Calculated properties

ordered Ge0.2Si0.8C (I-4m2), -2.4% uniaxial strain along [110] by GFN1-xTB (tight binding) => volume 11 Å³/atom
Cd2Mg6S5Se3 (P3m1) by GGA-PBEsol => volume 24 Å³/atom
Ga3N2As (P6_3mc) by GGA-PBEsol => volume 15 Å³/atom
zinc silicon nitride (P3m1) by vdW-DF-cx => volume 11 Å³/atom
ordered Sn0.25Si0.75O2 (Cmmm), Cmmm order by GGA-PBEsol => volume 9 Å³/atom
Ni2HgSn (P-6m2) by PET-OMat-S (machine-learned potential) => volume 18 Å³/atom
Ag2AuSn (Fm-3m) by DFT-LDA => volume 18 Å³/atom
silicon carbide (P6_3/mmc) by PBE+D3(BJ) => volume 16 Å³/atom; vs measured: SiC (24-layer polytype, R3m): volume 10.37 Å³/atom (diffraction)
Mn2CoPd (P4/mmm) by GGA-PBE => volume 14 Å³/atom
ordered Hf0.25Zr0.75Se2 (P-43m), at 1 GPa by DFT-LDA => volume 22 Å³/atom
ordered Ge0.25Si0.75O2 (C2) by rigid-ion Morse (force field) => volume 14 Å³/atom
EuPd2Si2 (I4/mmm) by GGA-PBEsol => volume 17 Å³/atom
HgZnSeTe (R3m) by MACE-MPA-0 (machine-learned potential) => volume 30 Å³/atom
Gd2ErFeSi3 (Cmcm) by PBE+U => volume 20 Å³/atom
TaNbP2 (Imm2), Imm2 order with 33% unlike pairs by DFT-LDA => volume 15 Å³/atom
ordered In0.5Al0.5P (P-4m2), -0.5% biaxial strain in the (001) plane by PW91 => volume 23 Å³/atom